First-principles data

| Compound | Symmetry | System | Functional | Remark | Result | measured |
|---|---|---|---|---|---|---|
| WC-type NbN | P-6m2 | P substituting for N, 1 in 18 | PBEsol | - | a-axis lattice constant 2.962 Å; c 2.881 Å; mean dopant-site bond length (CN = 6) 2.340 Å; relative variation of the volume per atom 2.695 % | - |
| TiGe₂O₆(001) slab | C2 | 17.6 Å thin film | SevenNet-0 (machine-learned potential) | - | E_surf 0.42 J/m² | - |
| ZnTeO4 | Pnma | (100) surface, 14.6 Å film | revPBE | - | electron work function 5.54 eV | - |
| Bi₂Sb₄Te₉ | P1 | P(Te) (site 3 of 9), 1 of 18 replaced | r2SCAN+rVV10 | doubtful: it includes the strain energy of another functional's geometry | energy of substitution 1.19 eV | - |
| Al₄PAsSb₂(11-20) slab | R3m | 6.3 Å thin film | PBE | - | E_surf 0.59 J/m² | - |
| W2MoSi6 | C222 | (001) surface, 6.6 Å film | PBEsol | - | average nearest-neighbor distance 2.514 Å; film thickness measured between the outermost atomic centers 4.520 Å; shortest interatomic distance 2.440 Å | - |
| Ge₃Si₃N₈ | R3 | v(Ge)⁰, 28-atom simulation cell | PBE+D3 | - | theoretical maximum gap around the Fermi energy 2.339 eV; theoretical gap between the highest occupied and lowest unoccupied levels 0.000 eV | - |
| rock-salt tin(II) sulfide | Fm-3m | - | PBEsol | - | a-axis lattice constant 5.728 Å; density 5.328 g/cc; average nearest-neighbor distance 2.864 Å; average distance between Sn and its 6 nearest neighbours 2.864 Å | a = 5.8 Å (diffraction); SnS (Pnma): density 5.08 g/cm³ (288 to 298 K) |
| Hf₂SnGeO₈ | Immm | Sc(Hf), 1 of 6 replaced | r2SCAN | - | a-axis lattice constant 6.240 Å; unit cell dimension b 6.645 Å; c 6.714 Å; mean dopant-site bond length (CN = 6) 2.098 Å; relative variation of the volume per atom 0.169 % | - |
| HfTiN(010) slab | Cmmm | 3.8 Å thin film | PBEsol | doubtful: it includes the strain energy of another functional's geometry | E_surf 2.87 J/m² | - |
| Ge₂STe(11-20) slab | R3m | 8.0 Å thin film | PBEsol | - | ionization potential 4.83 eV | - |
| NbWMo₂S₈ | P1 | Hᵢ⁰, 24-atom simulation cell | PBE+D3(BJ) | - | largest displacement of a host atom 0.036 Å | - |
| TlAuP2 | R3m | (11-20) surface, 6.1 Å film | PBE+D3 | doubtful: it includes the strain energy of another functional's geometry | E_surf 0.49 J/m² | - |
| Rb₂LiAu₃ | P-3m1 | - | PBEsol | doubtful: the gap is so narrow that the bands may be inverted | orientationally averaged effective hole mass (harmonic average) 0.616 m_e | - |
| MnFeNi(11-20) slab | P3m1 | 3.7 Å thin film | SevenNet-l3i5 (machine-learned potential) | - | E_surf 2.20 J/m² | - |
| In₂PAs | Pmn2₁ | - | GFN1-xTB (tight binding) | - | Hill-averaged shear modulus G_H 19.12 GPa; isotropic Young's modulus in the Voigt–Reuss–Hill (VRH) scheme 51.83 GPa | - |